DFT results

[PET-OMAD-S (machine-learned potential)] KCuH2 (space group C2/m) (remark: without LO-TO splitting): highest optical phonon frequency at Γ = 1372 1/cm
[MACE-MPA-0 (machine-learned potential)] CsKLi2Te2 (space group P4mm) (remark: without LO-TO splitting): highest optical phonon frequency at Γ = 297 1/cm
[r2SCAN] CsGaTe2 (space group C2/c) (remark: without LO-TO splitting): highest optical phonon frequency at Γ = 233 1/cm
[r2SCAN] ordered Cd0.4Zn0.6Se (space group R3m, No. 160), at the lattice parameters of Mg2Zn3Se5 (remark: without LO-TO splitting): highest optical phonon frequency at Γ = 247 1/cm
[PBEsol] titanite-type CaGe2O5 (space group C2/c, No. 15), +2% isotropic strain within the (001) plane (remark: without LO-TO splitting): highest optical phonon frequency at Γ = 824 1/cm
[r2SCAN] RbMgRhCl6 (space group P312, No. 149) (remark: without LO-TO splitting): highest optical phonon frequency at Γ = 334 1/cm
[r2SCAN] Ti2NiPt (space group P4mm, No. 99) (remark: without LO-TO splitting): highest optical phonon frequency at Γ = 262 1/cm
[SevenNet-l3i5 (machine-learned potential)] PbMgBiH (space group P4/nmm, No. 129) (remark: without LO-TO splitting): highest optical phonon frequency at Γ = 220 1/cm
[HSE06] TaAgPtZn (space group I-4m2, No. 119), at the lattice parameters of TaRhPtZn (remark: without LO-TO splitting): highest optical phonon frequency at Γ = 215 1/cm
[r2SCAN] HfZrSi2O8 (space group I-4, No. 82) (remark: without LO-TO splitting): highest optical phonon frequency at Γ = 895 1/cm [experiment: HfZrSi2O8 (alloy, I41/amd): highest zone-centre phonon = 1014 cm⁻¹ (Raman spectroscopy)]
[HSE06] Mg2Zr2Li (space group I4/mmm) (remark: doubtful: it relaxed to a cell whose proportions differ from the given one's by over 8%; without LO-TO splitting): highest optical phonon frequency at Γ = 435 1/cm
[r2SCAN] KFeO6Cl (space group P312, No. 149) (remark: without LO-TO splitting): highest optical phonon frequency at Γ = 816 1/cm
[r2SCAN+rVV10] CoPS4 (space group C2/m, No. 12) (remark: without LO-TO splitting): highest optical phonon frequency at Γ = 493 1/cm
[PBEsol] Hf3CN2 (space group Immm) (remark: without LO-TO splitting): highest optical phonon frequency at Γ = 617 1/cm
[PBEsol] Co2C (space group Pnnm, No. 58), -1.2% uniaxial strain parallel to [100] (remark: without LO-TO splitting): highest optical phonon frequency at Γ = 709 1/cm
[rev-vdW-DF2] Ru2CuAl3 (space group Cmmm, No. 65) (remark: without LO-TO splitting): highest optical phonon frequency at Γ = 378 1/cm
[HISS] Na2Ga2SSe3 (space group C2) (remark: without LO-TO splitting): highest optical phonon frequency at Γ = 371 1/cm
[MACE-MPA-0 (machine-learned potential)] Nb8AsP7 (space group Cmm2), +0.8% biaxial strain in the (010) plane (remark: without LO-TO splitting): highest optical phonon frequency at Γ = 280 1/cm
[r2SCAN+D3(BJ)] CaMgBiBr (space group R-3m, No. 166) (remark: without LO-TO splitting): highest optical phonon frequency at Γ = 252 1/cm
[PET-OMAD-S (machine-learned potential)] MgHg2S3 (space group Immm) (remark: without LO-TO splitting): highest optical phonon frequency at Γ = 259 1/cm
[PBEsol] Al6As5Sb (space group Pmm2, No. 25) (remark: without LO-TO splitting): highest optical phonon frequency at Γ = 375 1/cm
[SevenNet-l3i5+D3(BJ) (machine-learned potential)] GeCl4 (space group I-42m, No. 121) (remark: without LO-TO splitting): highest optical phonon frequency at Γ = 410 1/cm
[PBEsol] Nb2V3Fe (space group R-3m, No. 166), +3% isotropic strain within the (0001) plane (remark: without LO-TO splitting): highest optical phonon frequency at Γ = 392 1/cm
[MACE-MPA-0 (machine-learned potential)] Sc2HfAu (space group P4/mmm, No. 123) (remark: without LO-TO splitting): highest optical phonon frequency at Γ = 186 1/cm
[PBEsol] Cd2ZnTe3 (space group Imm2, No. 44) (remark: without LO-TO splitting): highest optical phonon frequency at Γ = 176 1/cm
[r2SCAN] Cd2Ag3 (space group Immm, No. 71) (remark: without LO-TO splitting): highest optical phonon frequency at Γ = 141 1/cm
[HISS] MnSTe (space group F-43m, No. 216) (remark: without LO-TO splitting): highest optical phonon frequency at Γ = 519 1/cm
[PBEsol] Tl2ZrF6 (space group P-3m1, No. 164), +2% isotropic strain within the (0001) plane (remark: without LO-TO splitting): highest optical phonon frequency at Γ = 561 1/cm
[PBEsol] hcp Ru (space group P63/mmc), +3% uniaxial strain along [11-20], other dimensions held (remark: without LO-TO splitting): highest optical phonon frequency at Γ = 254 1/cm
[PBEsol] Ag2B2STe2Se (space group C2, No. 5) (remark: without LO-TO splitting): highest optical phonon frequency at Γ = 631 1/cm
[PET-OMat-S (machine-learned potential)] In3Al2GaP6 (space group C2/m, No. 12) (remark: without LO-TO splitting): highest optical phonon frequency at Γ = 284 1/cm
[PET-OMat-S (machine-learned potential)] hexagonal MoP, -3% isotropic strain within the (11-20) plane (remark: without LO-TO splitting): highest optical phonon frequency at Γ = 423 1/cm [experiment: unstrained MoP (P-6m2): highest zone-centre phonon = 409 cm⁻¹ (single crystal, Raman at room temperature)]